## Sr2NBr in P-3m1
r2SCAN+rVV10 results
calculated least direct gap: 2.26 eV

## Ni₂NbO₃F₃ in Pmn2₁
r2SCAN+U results
calculated least direct gap: 3.29 eV

## OsSBr₉ in R3
r2SCAN+rVV10 results
calculated least direct gap: 0.91 eV

## Au₁₂Se₂S₅ in P2
HSE06 results
calculated least direct gap: 2.35 eV

## LiOsMoO₆ in P4₂nm
r2SCAN results
calculated least direct gap: 0.70 eV

## HfO2 in P42/nmc
HSE06 results
calculated least direct gap: 6.41 eV
density: 10.54 g/cm³
energy above competing phases: 50 meV/atom
expt.: HfO2 (monoclinic, P21/c): smallest direct gap = 5.61 eV (powder, 300 K, diffuse reflectance); HfO2 (phase not stated): density = 10.2 g/cm³

## CaY₃ON₃ in P4/mmm
HSE06 results
calculated least direct gap: 1.35 eV

## RaBaF₄ in R3̄m
HSE06 results
calculated least direct gap: 8.37 eV

## Bi2CuO2I3 in C2221
HSE06 results
calculated least direct gap: 0.47 eV

## LiZnIn₃P₄ in P4̄m2
HSE06 results
calculated least direct gap: 1.48 eV

## Tl3PS6 in P1
HSE06 results
calculated least direct gap: 2.69 eV

## KLi2NbO4 in P21/m
r2SCAN results
calculated least direct gap: 4.86 eV

## MnAlF₅ in Cmcm
r2SCAN+U+rVV10 results
calculated least direct gap: 4.80 eV

## NaLiWO₄ in R3̄
HSE06 results
calculated least direct gap: 6.54 eV
density: 4.14 g/cm³
energy above competing phases: 9 meV/atom

## KSr₂NbS₅ in I4/mcm
r2SCAN results
calculated least direct gap: 0.92 eV

## Co3F8 in C2/m
r2SCAN+U results
calculated least direct gap: 2.08 eV

## quartz-type GaPO₄
PBE results
calculated least direct gap: 4.53 eV
expt.: band gap = 7.1 eV

## WO2Cl2 in Pmc21
HSE06 results
calculated least direct gap: 3.32 eV
expt.: WO2Cl2 (Cc): band gap = 2.8 eV (UV-vis diffuse reflectance)

## Cd₂Sb₃Br in C2/c
HSE06 results
calculated least direct gap: 1.71 eV

## RbMnCl₃ in Pm3̄m
HSE06 results
calculated least direct gap: 5.54 eV
density: 3.14 g/cm³
expt.: RbMnCl3 (hexagonal, P63/mmc): density = 3.11 g/cm³ (single crystal)

## CuGaI₄ in Pc
HSE06 results
calculated least direct gap: 2.95 eV

## TbScS₃ in Cmcm
r2SCAN results
remark: 4f levels left out
calculated least direct gap: 1.24 eV

## CaBe₂Sb₂ in P3̄m1
HSE06 results
calculated least direct gap: 1.57 eV
density: 4.55 g/cm³

## Li₄CaTe₃ in R3̄m
PBE results
calculated least direct gap: 3.09 eV